Computed values

crystal & symmetry & system & method & remark & result & measured \\
\hline
RuW$_{4}$Ta$_{5}$ & P4/mmm & - & HISS & - & average volume per atom 16.5 Å3/atom & - \\
Al$_{4}$RuIr$_{5}$Ta$_{2}$ & I4/mmm & - & DFT-r2SCAN & - & N(E) within ~0.4 eV of E$_{F}$ 0.361 states/eV per atom & - \\
KGaGeO4 & C2 & - & DFT-r2SCAN & - & formation energy -1.99 eV/atom & - \\
SrBa$_{2}$Sb$_{2}$ & P$\bar{3}$m1 & - & DFT-r2SCAN & - & lowest ω$_{opt}$(Γ) (< 0 if imaginary) 59.71 cm-1 & - \\
W2S3Se & R3m & -3.6% biaxial strain in the (0001) plane & DFT (LDA) & - & calculated electronic band gap 0.95 eV & - \\
NbWCo8 & P4/m & - & DFT-r2SCAN & - & ρ 10.46 g/cm^3; mean nearest-neighbour distance 2.427 Å; a-axis lattice constant 5.641 Å; unit-cell parameter c 3.734 Å; mean Co-site bond distance (CN = 12) 2.559 Å & - \\
RaLi$_{2}$GeSe$_{4}$ & I$\bar{4}$2m & - & sX-LDA & - & calculated smallest valence-to-conduction band gap at the same k-point 1.961 eV & - \\
IrTa$_{2}$Ge$_{2}$ & P4/mbm & - & vdW-DF-cx & doubtful: it includes the strain energy of another functional's geometry & formation energy -0.22 eV/atom & - \\
TaZr$_{2}$HfSe$_{8}$ & P2/m & uniaxial strain ∥ [100]: +1.6% & rev-vdW-DF2 & - & N(E) within ~0.4 eV of E$_{F}$ 0.320 states/eV per atom; strain energy 2.055 meV per atom; σ$_{uniaxial}$ (tensile > 0) 1.737 GPa & - \\
NiSbSn & R$\bar{3}$m & - & DFT-PBEsol & - & optical reflectivity at a wavelength of 589 nm 63.38 %; index of refraction at 589 nm 2.594; extinction coefficient at 589 nm 3.927; index of refraction at 193 nm 0.994; extinction coefficient at 193 nm 2.425 & - \\
tetragonal Al2CuCoIr2Ti2 & P-4m2 & up-up-down spin configuration & HISS & - & N(E) within ~0.4 eV of E$_{F}$ 0.383 states/eV per atom; DOS spin polarization near E$_{F}$ 8.14 %; largest atomic spin magnetic moment 1.739 Bohr magnetons & - \\
RbCsF$_{4}$ & C2/m & - & DFT-PBEsol & - & E − E(Cmmm ordering) -37.24 meV per atom & - \\
Hg2Cd6S7Se & P3m1 & +1% biaxial strain in the (11-20) plane & DFT-HSE06 & - & average volume per atom 26.3 Å3/atom & - \\
Ba$_{4}$SrPbN$_{2}$Bi$_{2}$ & Cmmm & - & SevenNet-0 (machine-learned potential) & - & formation energy -0.68 eV/atom & - \\
Mo$_{8}$NbTa & P4/m & ε$_{biax}$ = -1% in the (100) plane & DFT-PBEsol & - & calculated electronic band gap 0.00 eV & - \\
Hg$_{8}$S$_{3}$O$_{2}$SeTe$_{2}$ & Pmm2 & - & DFT-PBEsol & - & ρ 8.370 g/cm^3; mean nearest-neighbour distance 2.445 Å; a-axis lattice constant 4.121 Å; cell length b 8.442 Å; unit-cell parameter c 11.79 Å; mean distance between the Hg site and its first-shell neighbors 2.491 Å & - \\
GaCuNi$_{2}$ & P4/mmm & - & RPA@r2SCAN & - & formation energy -0.27 eV/atom & - \\
ZnCd$_{3}$Mg$_{2}$S$_{6}$ & P2/m & - & PET-OMAD-S (machine-learned potential) & - & average volume per atom 18.5 Å3/atom & - \\
RbCuCoTe2 & I-4m2 & - & DFT-PBEsol & - & magnetic moment 0.36 μB/atom & - \\
Nb$_{7}$Ta$_{2}$ & C2/m & external pressure of 8 GPa & HSE12s & - & average volume per atom 17.2 Å3/atom & - \\
InCs$_{2}$Cl$_{5}$ & P4/mmm & +1% [100] uniaxial strain, lateral dimensions fixed & DFT-HSE06 & doubtful & harmonic mean of the directional hole effective masses 1.950 m_0 & - \\
WHfSi$_{2}$C$_{4}$ & P3m1 & P3m1 ordering, 40% unlike pairs & PET-OMAD-S (machine-learned potential) & - & energy measured from that of the P3m1 ordering with an unlike-pair fraction of 20% 91.34 meV per atom & - \\
Bi$_{2}$O$_{2}$Se & I4/mmm & -2.4% [100] uniaxial strain, lateral dimensions fixed & DFT-HSE06 & - & calculated electronic band gap 1.21 eV & - \\
HgCu$_{2}$SiSeS$_{2}$Te & Cm & uniaxial strain ∥ [001]: +2% & revM11 & - & calculated smallest valence-to-conduction band gap at the same k-point 5.734 eV & - \\
AgLaSeSO$_{8}$ & P3m1 & ε$_{biax}$ = +2.4% in the (0001) plane & DFT-r2SCAN & - & calculated electronic band gap 3.04 eV & - \\
MnN$_{2}$Se$_{2}$ & C2/m & 120-degree spiral spin configuration & rev-vdW-DF2 & doubtful & energy relative to the ferromagnetically initialized state 3.405 meV per Mn atom & - \\
Zn2GaAl & C2/m & - & DFT-HSE06 & doubtful: it relaxed to a cell whose proportions differ from the given one's by over 8% & N(E) within ~0.2 eV of E$_{F}$ 0.282 states/eV per atom; mean carrier speed at the Fermi energy 14.54 10⁵ m/s & - \\
CBr$_{3}$F & Pnma & - & mBEEF & doubtful: it includes the strain energy of another functional's geometry & formation energy -0.46 eV/atom & - \\
GeBiSbSe$_{4}$ & - & two-dimensional crystal & DFT-PBEsol & - & electron effective mass m* 0.12 m_0 & - \\
InCa$_{2}$ & Cmcm & external pressure of 3 GPa & DFT-HSE06 & - & average volume per atom 29.8 Å3/atom & InCa2 (Pnma) at ambient pressure: volume 32.53 Å³/atom (diffraction) \\
ScAg2GaS4 & C2 & C2 order & DFT-r2SCAN & - & harmonic mean of the directional hole effective masses 1.508 m_0; E − E(I$\bar{4}$ ordering) 2.298 meV per atom & - \\
MnCrAs & P4/nmm & - & PET-OMat-S (machine-learned potential) & - & formation energy -0.10 eV/atom & - \\